InAl3NSb3 (Pmm2) by SOGGA11 => volume 24 Å³ per atom
MgZr3As (Pm-3m) by vdW-DF-cx => volume 25 Å³ per atom
ordered In0.2Ga0.2Al0.6P (R3m) by PET-MAD-S 1.6 (machine-learned potential) => volume 21 Å³ per atom
GeH3BrClF (Pnma) by HSE06+D3(BJ) => volume 20 Å³ per atom
MgHF (P4/nmm) by DFT-r2SCAN => volume 9 Å³ per atom
C4H12AuN2O6 (C2/c) by rVV10 => volume 9 Å³ per atom
A15 V3Pt, -1% biaxial strain in the (001) plane by PET-OMat-S (machine-learned potential) => volume 14 Å³ per atom [experiment: unstrained V3Pt (Pm-3n): volume = 13.89 Å³/atom (diffraction)]
Ta2Pt9Ni (P4/mmm) by HISS (remark: doubtful) => volume 15 Å³ per atom
PdSe2 (Pa-3), at 5 GPa by DFT-r2SCAN => volume 19 Å³ per atom [experiment: PdSe2 (Pbca) at ambient pressure: volume = 21.20 Å³/atom (diffraction)]
cubic SrMn7O12, -2% biaxial strain in the (001) plane by DFT-PBEsol => volume 10 Å³ per atom
In8Al2P8BiSb (Pm), -2% biaxial strain in the (010) plane by DFT-r2SCAN => volume 26 Å³ per atom
FeC6Ge2N6 (P-3), at 1 GPa by rev-vdW-DF2 (remark: doubtful: the cells may differ in a second way, such as a distortion that only some of them made, so their differences needn't come from the stated change) => volume 14 Å³ per atom
CaAg2SnTe4 (I-42m) by PET-OMAD-S (machine-learned potential) => volume 35 Å³ per atom
Co4Ga3Sn (P4/mmm), +1.5% uniaxial strain along [100] by DFT-PBEsol => volume 12 Å³ per atom
R-13B1 (CBrF3) (Cmc2_1) by optB88-vdW => volume 16 Å³ per atom [experiment: CBrF3 (P21/c): volume = 17.63 Å³/atom (2 K, diffraction)]
KHg2F5 (Immm) by DFT-PBEsol => volume 15 Å³ per atom